Calculated properties

formula  space group  experimental value  functional  remark  highest-frequency Γ mode without LO–TO splitting [1/cm]
MnInAlS4  Pnma  -  DFT-r2SCAN  without LO-TO splitting  488
Bi24Sb2O41  P222  -  DFT-r2SCAN  without LO-TO splitting  716
K2Te  Fm-3m  -  r²SCAN+rVV10  without LO-TO splitting  115
SrMnSeO6  P312  -  r²SCAN+U  without LO-TO splitting  714
Zn2ScSbO6  R3  -  r²SCANh  without LO-TO splitting  739
tetragonal strontium nickel tungstate  -  highest zone-centre phonon 850 cm⁻¹ (powder, Raman)  r²SCAN+U  without LO-TO splitting  853
ThOTe (thorium oxytelluride)  P4/nmm  -  DFT-HSE06  without LO-TO splitting  478
Ba2PrSbO6  R-3  -  r²SCANh  without LO-TO splitting  753